At the DFT (PBEsol) level, ordered Mn3Al0.5In0.5 [Pm-3, #200] shows a net spin moment of 0.43 Bohr magnetons per atom.
According to DFT (PBEsol), scandium indium aluminum nitride (Sc2In2Al3N7) [R3m, #160] (-1.5% biaxial strain in the (0001) plane) has a hole effective mass m_h* harmonically averaged over directions of 0.599 m₀, an E_strained − E_unstrained of 8.016 meV atom⁻¹ and an average in-plane stress (tensile positive) of -8.245 GPa.
At the MACE-MPA-0 (machine-learned potential) level, Mo3W5N8 [C2/m] (-1.2% uniaxial strain along [001]) shows a volume per atom of 9.9 Å3/atom.
At the DFT (PBE) level, vacancy-ordered double perovskite Rb2TiCl6 [Fm-3m, #225] shows a calculated density of 2.655 g/cm3, an avg. NN distance r_NN of 2.645 Å, an a-axis length of 10.26 Å and a mean Ti-site bond distance (CN = 6) of 2.363 Å. In the lab, Rb2TiCl6 (Fm-3m) shows a density of 2.92 g/cm³ (298 K) and a = 9.92 Å (K2PtCl6 type).
According to r2SCAN meta-GGA, Au2CuSn3 intermetallic [Cm, #8] (-2% biaxial strain in the (010) plane) has an E_strained − E_unstrained of 6.893 meV atom⁻¹ and an average in-plane stress (tensile positive) of -2.641 GPa.
At the RPBE level, TiCo intermetallic [Pm-3m, #221] (at 8 GPa) shows a volume per atom of 13.0 Å3/atom.
At the PBE+D3 level, Ca3Ag3P2Sb [P-6, #174] (remark: doubtful: it includes the strain energy of another functional's geometry) shows a ΔE_f of -0.82 eV per atom.
According to MACE-MPA-0 (machine-learned potential), Cu2H2OS [Pm, #6] (-0.8% biaxial strain in the (001) plane) has a volume per atom of 12.0 Å3/atom.
According to DFT (PBEsol), Al3PAs2 [P3m1] (at 4 GPa) has a static relative permittivity of 10.8.
At the DFT (PBEsol) level, titanium vanadium niobium oxide (TiV2NbO8) [C2/m, #12] shows a density of states within about 0.4 eV of the Fermi energy of 0.491 states/eV per atom, a spin polarization near the Fermi level of 91.53 % and a highest spin magnetic moment among all atomic sites of 1.318 Bohr magnetons.
According to MACE-MPA-0 (machine-learned potential), LaPd2 intermetallic [P6/mmm, #191] has a volume per atom of 22.7 Å3/atom.
At the revPBE level, NaCl-type SrSe (+2.4% uniaxial strain along [001], other dimensions held) shows a hole effective mass m_h* harmonically averaged over directions of 0.439 m₀.
According to r2SCAN meta-GGA, cassiterite (SnO2) has a volume per atom of 12.1 Å3/atom. Experiment gives it a volume of 11.92 Å³/atom (diffraction).
At the rev-vdW-DF2 level, InFeSeTe [P3m1, #156] shows a calculated density of 6.152 g/cm3, an avg. NN distance r_NN of 2.579 Å, an a-axis length of 4.172 Å, a length of lattice vector c of 13.51 Å and a mean Fe-site bond distance (CN = 4) of 2.448 Å.
According to DFT (PBEsol), InAlO3 [R3] (+2.25% biaxial strain in the (0001) plane, other dimensions held) has a calculated band gap E_g of 2.02 eV.
According to WC, HAsTe3 [R-3, #148] has a density of states within about 0.2 eV of the Fermi energy of 0.468 states/eV per atom.